Li₆NiCl₈ (lithium nickel chloride) (Fm-3m) / DFT-PBE / Hill shear modulus 17.54 GPa / isotropic Young's modulus in the Voigt–Reuss–Hill (VRH) scheme 43.91 GPa / stiffness matrix element C11 48.55 GPa / stiffness matrix element C12 19.94 GPa / stiffness matrix element C44 20.10 GPa / largest local magnetic moment (spin contribution) 1.502 μB
wurtzite GaAs / DFT-PBEsol / Hill shear modulus 42.78 GPa / isotropic Young's modulus in the Voigt–Reuss–Hill (VRH) scheme 106.6 GPa / stiffness matrix element C11 132.9 GPa / stiffness matrix element C12 45.24 GPa / stiffness matrix element C13 29.15 GPa; vs lab value: GaAs (F-43m): shear modulus = 46.6 GPa, Young's modulus = 123 GPa
LiPSe₂ (P4/mmm) / PET-OMat-S (machine-learned potential) / Hill shear modulus 28.57 GPa / isotropic Young's modulus in the Voigt–Reuss–Hill (VRH) scheme 74.94 GPa / total-energy difference E − E_Cc 172.4 meV/atom / Voigt-Reuss-Hill Poisson ratio ν_VRH 0.312 / isotropic aggregate V_P 4.832 km s⁻¹ / S-wave velocity of the polycrystalline material 2.527 km s⁻¹
GeSc₂TiO₆ (R3) / MACE-MPA-0 (machine-learned potential) / Hill shear modulus 43.09 GPa / isotropic Young's modulus in the Voigt–Reuss–Hill (VRH) scheme 117.1 GPa / stiffness matrix element C11 198.2 GPa / stiffness matrix element C12 128.4 GPa / stiffness matrix element C13 106.3 GPa / stiffness matrix element C33 176.0 GPa
cubic SrSnO₃ / DFT-PBEsol / Hill shear modulus 93.97 GPa / isotropic Young's modulus in the Voigt–Reuss–Hill (VRH) scheme 234.9 GPa / stiffness matrix element C11 306.6 GPa / stiffness matrix element C12 81.75 GPa / stiffness matrix element C44 83.34 GPa
intermetallic RhNi₃Al₄ (P4/mmm) / SevenNet-0 (machine-learned potential) / Hill shear modulus 34.48 GPa / isotropic Young's modulus in the Voigt–Reuss–Hill (VRH) scheme 96.89 GPa / stiffness matrix element C11 188.0 GPa / stiffness matrix element C12 156.4 GPa / stiffness matrix element C13 162.4 GPa / stiffness matrix element C33 195.6 GPa
ordered Mg₀.₂Cd₀.₈O (R3m) / MACE-MPA-0 (machine-learned potential) / Hill shear modulus 20.73 GPa / isotropic Young's modulus in the Voigt–Reuss–Hill (VRH) scheme 57.83 GPa / stiffness matrix element C11 120.4 GPa / stiffness matrix element C12 67.92 GPa / stiffness matrix element C13 73.61 GPa / stiffness matrix element C33 165.7 GPa
HfZrCu2Si4 (P4mm) / PET-OMat-S (machine-learned potential) / Hill shear modulus 81.26 GPa / isotropic Young's modulus in the Voigt–Reuss–Hill (VRH) scheme 201.3 GPa / stiffness matrix element C11 225.8 GPa / stiffness matrix element C12 104.4 GPa / stiffness matrix element C13 78.38 GPa / stiffness matrix element C33 190.0 GPa
InGa₅P₃As₃ (Pm) / MACE-MPA-0 (machine-learned potential) / Hill shear modulus 36.04 GPa / isotropic Young's modulus in the Voigt–Reuss–Hill (VRH) scheme 92.40 GPa
ScGa₂AlO₆ (scandium gallium aluminum oxide) (R3) / SevenNet-l3i5 (machine-learned potential) / Hill shear modulus 84.76 GPa / isotropic Young's modulus in the Voigt–Reuss–Hill (VRH) scheme 221.6 GPa / stiffness matrix element C11 342.0 GPa / stiffness matrix element C12 159.9 GPa / stiffness matrix element C13 109.9 GPa / stiffness matrix element C33 293.1 GPa
intermetallic MnFeNi₆ (P4/mmm) / SevenNet-0 (machine-learned potential) / Hill shear modulus 57.72 GPa / isotropic Young's modulus in the Voigt–Reuss–Hill (VRH) scheme 155.7 GPa / stiffness matrix element C11 222.8 GPa / stiffness matrix element C12 145.1 GPa / stiffness matrix element C13 146.7 GPa / stiffness matrix element C33 221.1 GPa
PbCdF₄ (lead cadmium fluoride) (P4/mmm) / SevenNet-l3i5 (machine-learned potential) / Hill shear modulus 20.85 GPa / isotropic Young's modulus in the Voigt–Reuss–Hill (VRH) scheme 57.32 GPa / stiffness matrix element C11 109.4 GPa / stiffness matrix element C12 64.80 GPa / stiffness matrix element C13 50.69 GPa / stiffness matrix element C33 132.9 GPa
In2PAs (P-4m2) / PBE+rVV10L (remark: doubtful) / Hill shear modulus 23.61 GPa / isotropic Young's modulus in the Voigt–Reuss–Hill (VRH) scheme 62.11 GPa / stiffness matrix element C11 90.00 GPa / stiffness matrix element C12 35.20 GPa / stiffness matrix element C13 44.18 GPa / stiffness matrix element C33 77.04 GPa
intermetallic FeCo₂Ni (P4/mmm) / EAM (force field) / Hill shear modulus 57.13 GPa / isotropic Young's modulus in the Voigt–Reuss–Hill (VRH) scheme 153.3 GPa / stiffness matrix element C11 192.0 GPa / stiffness matrix element C12 144.8 GPa / stiffness matrix element C13 146.7 GPa / stiffness matrix element C33 190.1 GPa
ordered ZnS₀.₂Te₀.₈ (R3m) / Stillinger-Weber (force field) / Hill shear modulus 26.78 GPa / isotropic Young's modulus in the Voigt–Reuss–Hill (VRH) scheme 71.18 GPa / stiffness matrix element C11 115.6 GPa / stiffness matrix element C12 57.08 GPa / stiffness matrix element C13 45.33 GPa / stiffness matrix element C33 101.3 GPa
ordered CuMnAs₀.₅Sb₀.₅ (P4mm) / PET-OMat-S (machine-learned potential) / Hill shear modulus 17.45 GPa / isotropic Young's modulus in the Voigt–Reuss–Hill (VRH) scheme 48.05 GPa / stiffness matrix element C11 96.35 GPa / stiffness matrix element C12 25.60 GPa / stiffness matrix element C13 58.40 GPa / stiffness matrix element C33 147.1 GPa
Ge₃C (P3m1) / PET-OMAD-S (machine-learned potential) / Hill shear modulus 30.49 GPa / isotropic Young's modulus in the Voigt–Reuss–Hill (VRH) scheme 82.67 GPa / stiffness matrix element C11 143.4 GPa / stiffness matrix element C12 49.73 GPa / stiffness matrix element C13 74.28 GPa / stiffness matrix element C33 194.1 GPa
ZrSiC₂ (P3m1), P3m1 ordering, 38% unlike pairs / PET-OMat-S+D3(BJ) (machine-learned potential) / Hill shear modulus 41.77 GPa / isotropic Young's modulus in the Voigt–Reuss–Hill (VRH) scheme 115.3 GPa / highest Γ-point phonon frequency of the simulation cell 803.6 cm⁻¹ / ΔE vs. P63mc order -37.99 meV/atom / Voigt-Reuss-Hill Poisson ratio ν_VRH 0.380
hexagonal FeSe (P6₃/mmc) / PET-OMat-S (machine-learned potential) / Hill shear modulus 19.39 GPa / isotropic Young's modulus in the Voigt–Reuss–Hill (VRH) scheme 54.73 GPa / stiffness matrix element C11 132.6 GPa / stiffness matrix element C12 99.79 GPa / stiffness matrix element C13 79.15 GPa / stiffness matrix element C33 144.2 GPa
InAuSb₂ (indium gold antimonide) (R3m) / PET-OMat-S (machine-learned potential) / Hill shear modulus 6.72 GPa / isotropic Young's modulus in the Voigt–Reuss–Hill (VRH) scheme 19.17 GPa / stiffness matrix element C11 60.45 GPa / stiffness matrix element C12 37.78 GPa / stiffness matrix element C13 35.97 GPa / stiffness matrix element C33 52.12 GPa
intermetallic TiMoCoAl (F-43m) / EAM (force field) / Hill shear modulus 27.39 GPa / isotropic Young's modulus in the Voigt–Reuss–Hill (VRH) scheme 76.23 GPa / stiffness matrix element C11 128.7 GPa / stiffness matrix element C12 111.1 GPa / stiffness matrix element C44 55.73 GPa / Voigt-Reuss-Hill Poisson ratio ν_VRH 0.391
ordered Mg₀.₅Zn₀.₅Te (R3m) / MACE-MPA-0 (machine-learned potential) / Hill shear modulus 15.92 GPa / isotropic Young's modulus in the Voigt–Reuss–Hill (VRH) scheme 42.20 GPa / stiffness matrix element C11 65.31 GPa / stiffness matrix element C12 29.19 GPa / stiffness matrix element C13 24.92 GPa / stiffness matrix element C33 74.51 GPa
rocksalt NbC, constrained to the NbN lattice / PET-MAD-S 1.6 (machine-learned potential) / Hill shear modulus 129.1 GPa / isotropic Young's modulus in the Voigt–Reuss–Hill (VRH) scheme 334.4 GPa / stiffness matrix element C11 638.1 GPa / stiffness matrix element C12 88.75 GPa / stiffness matrix element C44 73.66 GPa; vs lab value: unstrained NbC (B1, Fm-3m): shear modulus = 188 GPa (300 K); unstrained NbC (Fm-3m): Young's modulus = 580 GPa; unstrained NbC (rock salt, Fm-3m): C11 = 620 GPa (single crystal), C12 = 200 GPa (single crystal), C44 = 150 GPa (single crystal)
intermetallic Fe₃RuPtNi (P3m1) / MACE-MPA-0 (machine-learned potential) (remark: not the ground state) / Hill shear modulus 52.66 GPa / isotropic Young's modulus in the Voigt–Reuss–Hill (VRH) scheme 144.8 GPa / stiffness matrix element C11 310.0 GPa / stiffness matrix element C12 141.4 GPa / stiffness matrix element C13 123.8 GPa / stiffness matrix element C33 344.6 GPa